First-principles data

Ca$_3$PbSe$_4$ (Pm$\bar{3}$m) / r2SCAN+rVV10 / heat of formation -1.91 eV per atom
KCu$_2$O$_2$ (Cmcm) / r²SCAN / heat of formation -0.97 eV per atom
Na$_2$TcO$_4$ (Fd$\bar{3}$m) / r²SCAN / heat of formation -1.79 eV per atom
tetragonal KCrF$_3$ / r2SCAN+U+rVV10 / heat of formation -2.87 eV per atom
FeO (C2/c) / r2SCAN+U / heat of formation -1.43 eV per atom [experimental value: FeO (wustite, Fm-3m): formation enthalpy -63.7 kcal/mol (298 K)]
Ba3In2S5Cl2 (Amm2) / r²SCAN / heat of formation -1.90 eV per atom
CsNbN$_2$ (I$\bar{4}$2d) / r2SCANh / heat of formation -1.01 eV per atom
Na$_4$FeO$_3$ (Cc) / r²SCAN / heat of formation -1.40 eV per atom [experimental value: formation enthalpy -1206 kJ/mol (298 K, acid solution calorimetry)]